First-principles data

We ran DFT-r2SCAN on a neutral Nb vacancy (site 1 of 4) in Ta2Nb4C3 in Cm (27-atom cell) and found that its mean outward shift of the defect site's first shell of neighbours is 0.090 Å and its largest shift of a host atom is 0.091 Å.

We ran DFT-HSE06 on the (101) Br4Cs2I2Sn surface in I4/mmm (12.8 Å film) and found that its computed smallest direct gap is 2.178 eV. Experimentally, Br4Cs2I2Sn (alloy, Fm-3m) has a band gap of 1.63 eV (film, from diffuse reflectance spectra).

When a neutral Ir vacancy (site 1 of 5) in ScHf3Ir12 in P4/mmm (32-atom cell) is calculated with DFT-r2SCAN, the density of states within about 0.4 eV of the Fermi level is 0.779 states/eV per atom.

When O substituting for N (site 3 of 4) in Hf3Ti3C2N4 in P4mm (1 in 16) is calculated with DFT-HSE06, the density of states within about 0.4 eV of the Fermi level is 0.210 states/eV per atom.